Q: What does PBEsol give for zirconium(III) nitride (ZrN) [P6_3/mmc, #194]?
A: The V/N is 11.8 A^3/atom.
As measured, ZrN (Fm-3m) has a volume of 11.99 Å³/atom (diffraction).